We ran r2SCAN+D4 on orthorhombic MoTe₂ and found that its mean atomic volume is 26.3 Å^3/atom. In experiments on MoTe2 (P63/mmc), the volume is 24.96 Å³/atom (diffraction).
We ran DFT-r2SCAN on SmZn3As3 (space group P63/mmc) and found that its mean atomic volume is 21.7 Å^3/atom.
We ran HSE06+D3 on InSbTe₃ (space group No. 160) and found that its mean atomic volume is 29.9 Å^3/atom.
We ran DFT-PBE on MoAlB MAB phase (space group Cmcm) and found that its mean atomic volume is 11.7 Å^3/atom. Experiment gives MoAlB (Cmcm) a volume of 11.61 Å³/atom (diffraction).
We ran DFT-r2SCAN on UW₂C₂ (space group No. 164) and found that its mean atomic volume is 13.1 Å^3/atom. Experiment gives UW2C2 (P4/m) a volume of 10.87 Å³/atom (diffraction).
When GdRhSb (space group No. 62) is calculated with DFT-r2SCAN, the mean atomic volume is 21.6 Å^3/atom.
When WSi₂N₄ (space group No. 187) is calculated with DFT-r2SCAN, the mean atomic volume is 11.3 Å^3/atom.
We ran r2SCAN+rVV10 on Cu(NH₃)₂Br (space group No. 15) and found that its mean atomic volume is 10.9 Å^3/atom. When it is measured, the volume is 11.30 Å³/atom (100 K, diffraction).
When Gd₂Pd₅Se₂S₆ (space group No. 21) is calculated with DFT-r2SCAN, the mean atomic volume is 20.2 Å^3/atom.
We ran r2SCAN+U on LiCu9Fe10O20 (space group P2/m) and found that its mean atomic volume is 11.4 Å^3/atom.
We ran r2SCAN+rVV10 on Rb₅OI₂Br (space group No. 99) and found that its mean atomic volume is 40.1 Å^3/atom.
We ran DFT-PBE on HfGeTe₄ (space group No. 36) and found that its mean atomic volume is 32.0 Å^3/atom. Experimentally, it has a volume of 29.03 Å³/atom (290 K, diffraction).
We ran DFT-PBE on rock-salt MoC and found that its mean atomic volume is 10.4 Å^3/atom.
We ran DFT-r2SCAN on CeIr₄B₄ (space group No. 86) and found that its mean atomic volume is 12.9 Å^3/atom.
We ran r2SCAN+rVV10 on (AsCl3)(AsOCl3) (space group P-1) and found that its mean atomic volume is 25.8 Å^3/atom.
When LiMnCoGe (space group No. 216) is calculated with DFT-PBE, the mean atomic volume is 11.9 Å^3/atom.
We ran DFT-r2SCAN on PtAl (space group No. 87) and found that its mean atomic volume is 16.5 Å^3/atom.
When YScPt2 (space group Pbcm) is calculated with DFT-r2SCAN, the mean atomic volume is 20.3 Å^3/atom.
We ran DFT-PBE on Li₂B₂S₅ (space group No. 63) and found that its mean atomic volume is 20.6 Å^3/atom. As measured, Li2B2S5 (Cmcm) has a volume of 19.45 Å³/atom (diffraction).
When LiRu₂CuAs₂ (space group No. 99) (no spin) is calculated with r2SCAN+rVV10, the mean atomic volume is 15.2 Å^3/atom.
We ran HSEsol on rock-salt AgBr (space group No. 225) and found that its mean atomic volume is 23.3 Å^3/atom. In experiments on AgBr (Fm-3m), the volume is 24.04 Å³/atom (diffraction).
We ran r2SCAN+U on CuIn₂TiO₆ (space group No. 59) and found that its mean atomic volume is 11.8 Å^3/atom.
We ran r2SCAN+rVV10 on KZn₄As₃ (space group No. 123) and found that its mean atomic volume is 21.3 Å^3/atom.
We ran DFT-HSE06 on Li₅CuS₃ (space group No. 44) and found that its mean atomic volume is 14.9 Å^3/atom.